[PBE] PtPd5Ge2Si [Pm], -2% strain applied along the [100] axis: volume per atom = 15 Å^3/atom
[PBE+D3(BJ)] CdSbSnI [Pmmn], pressure: 1 GPa: volume per atom = 29 Å^3/atom
[PBEsol] WSiC2 [P3m1], +1.5% biaxial strain in the (0001) plane: volume per atom = 12 Å^3/atom
[LDA] fluorite-type CoSi2 [Fm-3m]: volume per atom = 12 Å^3/atom; vs expt.: volume = 12.87 Å³/atom (diffraction)